compound, symmetry, case, functional, remark, result, experimental value
hexagonal Co6MoNb, #187, "uniaxially strained by -2.25% along [0001], zero transverse strain", GGA-PBE, doubtful, net spin moment 0.09 Bohr magnetons per atom, -
Zn3O2S, Imm2, at 6 GPa, HSE06@PBE, -, calculated energy gap 1.76 eV, -
trigonal GaAl2N3, #156, -, GGA-PBEsol, -, modulus of rigidity (Hill average) 114.3 GPa; Hill-averaged Young's modulus 287.4 GPa; C11 366.9 GPa; C12 133.8 GPa; C13 100.9 GPa, -
cubic IrSrBa2O6, #225, -, r²SCAN, not the ground state, largest single-site spin moment (m_max) 1.651 μB, -
rhombohedral Zn5STe4, #160, -, r²SCAN, -, effective mass of electrons 0.17 mₑ, -
orthorhombic GeHf2O6, #21, ε_biax = -2% in the (100) plane, r²SCAN, -, calculated energy gap 4.75 eV, -
rutile SnO2, -, "ε_[001] = -3%, uniaxial", GGA-PBE, -, min. optical phonon freq. at Γ (imag. as negative) 104.7 cm-1, -
1T-NbTe2, P-3m1, -, vdW-DF-C09, -, cell volume per atom 26.3 Å3/atom, NbTe2 (C2/m): volume = 26.20 Å³/atom (diffraction)
rhombohedral NbTaC2, #166, ε_biax = -3% in the (0001) plane, PET-MAD-S 1.6 (machine-learned potential), -, cell volume per atom 10.9 Å3/atom, -
Cs2TiCl6, Fm-3m, at 6 GPa, PW91, doubtful, reciprocal of the direction-averaged inverse hole effective mass 1.514 mₑ, -
rhombohedral Zn2MgO3, #146, -, GGA-PBEsol, -, cell volume per atom 11.9 Å3/atom, -
TiNbO4, Cmmm, +3% shear strain between [001] and [010], GGA-PBEsol, -, DOS near EF (about ±0.2 eV) 0.569 states/eV per atom; energy difference ΔE with respect to the unstrained lattice 3.054 meV atom⁻¹; shear stress τ 2.962 GPa, -
trigonal Mg4SSe2Te, #156, -, GGA-PBE, -, θD^el 243.6 K, -
trigonal Zn4S2SeTe, #156, ordered P3m1 structure with 30% unlike-atom pairs, Stillinger-Weber (force field), -, total energy with respect to the P3m1 configuration with 20% unlike-atom pairs 1.697 meV atom⁻¹, -
zinc-blende CdS, F-43m, -1.5% biaxial strain in the (111) plane, SevenNet-l3i5 (machine-learned potential), -, cell volume per atom 25.8 Å3/atom, unstrained CdS (F-43m): volume = 24.81 Å³/atom (diffraction)
tetragonal CdBaSb2, #139, -, GGA-PBEsol, -, cell volume per atom 30.7 Å3/atom, -
cubic HfPbO3, #221, pressure: 6 GPa, GGA-PBEsol, -, effective mass of electrons 0.26 mₑ, -
GeSi3O8, Immm, -4.5% uniaxial strain along [010], GGA-PBEsol, -, calculated energy gap 3.91 eV, -
trigonal Ga5InN6, #157, -, GGA-PBEsol, -, effective mass of electrons 0.14 mₑ, -
tetragonal SnPtMn, #131, -, revTPSS, -, DOS near EF (about ±0.2 eV) 0.436 states/eV per atom; electron spin polarization in an energy window around EF -14.11 %; largest single-site spin moment (m_max) 4.103 μB, "SnPtMn (cubic half-Heusler, F-43m): ordered moment = 3.52 μB (for Mn, 2 K, powder neutron diffraction)"
cubic LiPtSi, #216, ε_biax = +1% in the (001) plane, GGA-PBEsol, -, cell volume per atom 15.3 Å3/atom, -
rhombohedral TiHfC, #160, ε_biax = +0.5% in the (10-10) plane, PET-OMAD-S (machine-learned potential), -, cell volume per atom 14.6 Å3/atom, -
tetragonal Au3Cl2Br, #139, -, GGA-PBEsol, doubtful, mean nearest-neighbour (NN) spacing 2.543 angstrom; c-axis lattice parameter 15.53 angstrom, -
trigonal FeBi3O6, #159, -, PBE+U, -, a 7.725 angstrom; c-axis lattice parameter 6.159 angstrom, -
monoclinic Ga4PAsSb2, #8, ε_biax = +1.6% in the (001) plane, SevenNet-0 (machine-learned potential), -, energy difference ΔE with respect to the unstrained lattice 2.789 meV atom⁻¹; average of the two in-plane principal stresses (tension taken as positive) 1.077 GPa, -
trigonal Hf5S6Se4, #156, ε_biax = +2% in the (0001) plane, PBE+D3(BJ), -, a 3.723 angstrom; c-axis lattice parameter 29.14 angstrom; density 6.650 g/cm³; mean nearest-neighbour (NN) spacing 2.599 angstrom; smallest first-neighbour distance of sulfur 2.552 angstrom; first-shell S bond distance (max.) 2.567 angstrom, -
rhombohedral InSb3Se3Te3, #160, -, PET-OMat-S+D3(BJ) (machine-learned potential), -, formation energy from the elements -0.23 eV/atom, -
orthorhombic Sn2Cs2Cl5Br, #65, -, GGA-PBEsol, -, density 3.684 g/cm³; mean nearest-neighbour (NN) spacing 2.964 angstrom; a 11.01 angstrom; lattice parameter b 11.31 angstrom; c-axis lattice parameter 5.506 angstrom; average distance from the Sn site to its 6 nearest neighbors 2.779 angstrom, -
Cu2SnTe3, Cc, -, PET-OMat-S (machine-learned potential), -, cell volume per atom 29.4 Å3/atom, -
InGaAl2P4, Cm, "-4.5% biaxial strain in the (001) plane, other dimensions held", GFN1-xTB (tight binding), -, energy difference ΔE with respect to the unstrained lattice 52.45 meV atom⁻¹; average of the two in-plane principal stresses (tension taken as positive) -9.062 GPa, -
monoclinic AlInN2, #8, "ε_[010] = -0.75%, uniaxial", GGA-PBEsol, -, energy difference ΔE with respect to the unstrained lattice 0.523 meV atom⁻¹; applied uniaxial stress (σ > 0 for tension) -1.656 GPa, -
rhombohedral Pb2SSe, #166, "ε_biax = +1.5% in the (0001) plane, all other strains zero", GGA-PBE, -, calculated energy gap 0.48 eV, "unstrained PbS0.5Se0.5 (alloy, Fm-3m): band gap = 0.33 eV (300 K)"